First-principles data

Calculations on Ga₂In₅N₇ (space group R3m, #160) with DFT-PBEsol yield a cell volume per atom of 14.3 Å3/atom.

With optPBE-vdW, we obtain for CoZrSi (space group Pnma, #62) (+1.2% biaxial strain parallel to (010)) a cell volume per atom of 15.2 Å3/atom.

With DFT-r2SCAN, we obtain for GaNa₄Cl₅ (space group C2/m, #12) (-2% biaxial strain parallel to (001)) a cell volume per atom of 22.4 Å3/atom.

With DFT-PBEsol, we obtain for AgCu2PTe4 (space group Aem2) (remark: doubtful: it relaxed to a cell whose proportions differ from the given one's by over 8%) a cell volume per atom of 26.2 Å3/atom.

With r2SCAN+rVV10, we obtain for Al₅Co₂Ta (space group I4/mmm, #139) a cell volume per atom of 13.4 Å3/atom.

Calculations on In5GaNAs5 (space group Cm) (at 4 GPa) with DFT-r2SCAN yield a cell volume per atom of 23.7 Å3/atom.

With DFT-r2SCAN, we obtain for Co₇Fe₂ (space group P-62m, #189) a cell volume per atom of 11.0 Å3/atom.

Calculations on Al₂InScO₆ (space group Cm, #8) with DFT-r2SCAN yield a cell volume per atom of 10.6 Å3/atom.

Calculations on MgYRh2Ge2 (space group P-3m1) with MACE-MPA-0 (machine-learned potential) yield a cell volume per atom of 17.9 Å3/atom.

Calculations on Ga₂Au₂Sr (space group Fddd, #70) with DFT-PBEsol yield a cell volume per atom of 22.2 Å3/atom.

With DFT-PBEsol, we obtain for Au₆MnTi (space group C2/m, #12) a cell volume per atom of 16.4 Å3/atom.

With DFT-PBEsol, we obtain for CuRu₄Mo (space group I422, #97) a cell volume per atom of 14.0 Å3/atom.

Calculations on ZrNb₂SeTe₅ (space group P3m1, #156) (-1.2% biaxial strain parallel to (0001)) with r2SCAN+D3(BJ) yield a cell volume per atom of 26.5 Å3/atom.

With DFT-HSE06, we obtain for BiGaPt₂Zr₂ (space group I-42d, #122) (-1% biaxial strain parallel to (110)) a cell volume per atom of 20.9 Å3/atom.

With r2SCAN+rVV10, we obtain for NiAlMo₈W₂ (space group P-1, #2) a cell volume per atom of 15.1 Å3/atom.

With DFT-r2SCAN, we obtain for Pb₂SrBaS₄ (space group P2/m, #10) a cell volume per atom of 28.6 Å3/atom.

With DFT (LDA), we obtain for Sn₃Zr₂Se₁₀ (space group C2/m, #12) (ε_[010] = -0.8%, uniaxial) a cell volume per atom of 24.6 Å3/atom.

Calculations on InZnAgPd (space group F-43m, #216) with mBEEF yield a cell volume per atom of 16.5 Å3/atom.

Calculations on InZr₃N (space group Pm-3m, #221) with DFT-r2SCAN yield a cell volume per atom of 18.3 Å3/atom.

With DFT-PBEsol, we obtain for Fe₂NiSe₄ (space group C2/m, #12) (-1.5% biaxial strain parallel to (001)) a cell volume per atom of 15.2 Å3/atom.

Calculations on Cd4Sn4S2Te5Se (space group P2/m) with DFT-PBEsol yield a cell volume per atom of 26.4 Å3/atom.

Calculations on K2GeBr6 (space group I4/m) with LAK yield a cell volume per atom of 30.9 Å3/atom.

With PET-OMat-S (machine-learned potential), we obtain for HfWO₄ (space group P2₁3, #198) a cell volume per atom of 10.9 Å3/atom.

With DFT-r2SCAN, we obtain for ErNaO₂ (space group I4₁/amd, #141) a cell volume per atom of 13.2 Å3/atom. In experiments on ErNaO2 (C2/c), the volume is 13.46 Å³/atom (diffraction).